Calculated properties

Compound  Symmetry  System  expt.  Theory  Computed direct gap E<sub>g</sub>,dir [eV]
CdPb4SSe4  I-4m2  -  -  TASK  1.794
Rb<sub>5</sub>CuO<sub>2</sub>Te  P4/mmm  -  -  LAK  1.036
MgHgZn2Se4  P3m1  on the lattice of MgHgZn2S4  -  AM05  0.826
MgCdSTe  R3m  -1% biaxial strain in the (0001) plane  -  DD-r²SCANH  1.967
InAl2N3  P3m1  at 4.5 GPa  -  DFT-HSE06  2.393
Cd<sub>2</sub>MgZn<sub>3</sub>S<sub>6</sub> (cadmium magnesium zinc sulfide)  P1  -  -  DFT-HSE06  2.984
cubic Li<sub>3</sub>Sb  -  +3% biaxial strain in the (001) plane, other dimensions held  Li3Sb (Fm-3m): smallest direct gap = 3.1 eV (film, optical)  DFT-HSE06  2.688
AuCoO<sub>2</sub> (gold cobalt oxide)  R-3m  -  -  DFT-HSE06  2.436
Pb<sub>4</sub>Cd<sub>2</sub>Se<sub>3</sub>Te<sub>3</sub>  Cm  -  -  DFT-PBEsol  0.727
CaMgO<sub>2</sub> (calcium magnesium oxide)  P3<sub>1</sub>21  -  -  DFT-HSE06  5.140
ordered Si<sub>0.5</sub>Ge<sub>0.5</sub>  P3m1  at 3 GPa  -  B3LYP  1.863
Sb2S3  Pmn21  -  Sb2S3 (Pnma): smallest direct gap = 1.72 eV (single crystal, optical absorption)  HSE06+D3(BJ)  2.306